| compound | symmetry | method | ΔE$_{f}$ [eV per atom] | lab value |
|---|---|---|---|---|
| chalcopyrite copper indium sulfide | - | LDA | -0.60 | formation enthalpy -221.7 kJ/mol |
| Lu$_{4}$N$_{3}$ | #139 | r2SCAN+SOC | -1.70 | - |
| Co$_{2}$Al$_{2}$SiGe | #74 | SevenNet-l3i5 (machine-learned potential) | -0.45 | - |
| Li2AgAuSnS4 | I222 | r2SCAN | -0.54 | - |